We ran r2SCAN on BaSrCe2O6 (Pmn21, no. 31) and found that its average volume per atom is 16.6 Å^3/atom.

When Sr5Sm2O8 (P-3m1, no. 164) (compare: mixture) is calculated with PBEsol (remark: 4f levels left out), the volume V from the PBE functional revised for solids (PBEsol) is 17.20 Å^3/atom and the PBEsol formation enthalpy ΔHf at 0 K is -2.953 eV per atom.

When Mg4Cr3O13 (P-43m, no. 215) is calculated with r2SCAN+U, the total magnetic moment per atom is 0.00 μB/atom.

We ran PBE on Tb2TaB6 (P6/mmm, no. 191) (remark: 4f moments left out) and found that its total magnetic moment per atom is 0.00 μB/atom.

When Cr2AsO6 (P42/mnm, no. 136) is calculated with r2SCAN+U, the volumetric mass density is 5.36 g/cm3 and the total DOS at the Fermi energy is 0.219 per eV per atom.

When 4H-SrMnO3 (P63/mmc) is calculated with r2SCAN+rVV10, the average volume per atom is 11.4 Å^3/atom. When SrMnO3 (P63/mmc) is measured, the volume is 11.64 Å³/atom (diffraction).

We ran r2SCAN on Zr3Bi (Pm-3m, no. 221) and found that its formation energy is -0.24 eV per atom.

We ran r2SCAN on antiperovskite manganese copper nitride (Pm-3m, no. 221) (remark: the magnetic order is undecided) and found that its total magnetic moment per atom is 2.14 μB/atom.

When Cu2GeTeI2 (P3m1, no. 156) is calculated with r2SCAN+rVV10, the formation energy is -0.10 eV per atom.

We ran GW (G0W0@r2SCAN) on Tl3TaTe4 (I-43m, no. 217) (start: r²SCAN) and found that its computed band gap is 2.16 eV.

We ran PBE on CaIn2P2 (R-3m, no. 166) and found that its average volume per atom is 25.3 Å^3/atom. In experiments on CaIn2P2 (P63/mmc), the volume is 24.39 Å³/atom (90 K, diffraction).

When Na3Lu4AuO8 (R-3m) is calculated with DD-r2SCANH with spin-orbit coupling, the difference between the lowest direct and fundamental band gaps (E_dir − Eg) in DD-r2SCANH is 0.00 eV.

We ran PBE on Ir2HfGe (P63/mmc, no. 194) and found that its total magnetic moment per atom is 0.00 μB/atom.

When Cr2OsO6 (P42/mnm) is calculated with r2SCAN+U, the saturation magnetization is 0.00 T and the energy gain of the FM state over the most stable alternative spin configuration is -41.6 meV per magnetic atom.

We ran HSE06 on KBaGaTe5 (I4/mcm) and found that its computed Eg (direct) is 0.89 eV.

We ran r2SCAN+rVV10 on Ca3Bi6Te2Cl8 (C2/m, no. 12) and found that its total magnetic moment per atom is 0.00 μB/atom.

We ran HSE06 on LiSrBi (P63/mmc, no. 194) and found that its formation energy is -0.96 eV per atom.

When Li9NSe3 (Pm-3m, no. 221) is calculated with HSE06, the computed Eg (direct) is 3.19 eV.

We ran PBE on BaCu2P4 (I4/mmm) and found that its formation energy is -0.46 eV per atom.

When K4AuTlSn3 (Cc, no. 9) is calculated with PBE, the average volume per atom is 37.7 Å^3/atom.

When Mn3O(CN2)2 (P-3m1, no. 164) is calculated with r2SCAN, the max. atomic moment is 4.16 Bohr magnetons, the saturation magnetization is 0.00 T and the energy gain of the FM state over the most stable alternative spin configuration is -91 meV per magnetic atom.

We ran r2SCAN+rVV10 on Ba2NCl (R-3m, no. 166) and found that its total magnetic moment per atom is 0.00 μB/atom.

When BaMnO2 (P3121, no. 152) is calculated with r2SCAN+U, the volumetric mass density is 5.32 g/cm3.

When CuTaMoO6 (R3, no. 146) is calculated with r2SCAN, the average volume per atom is 11.9 Å^3/atom.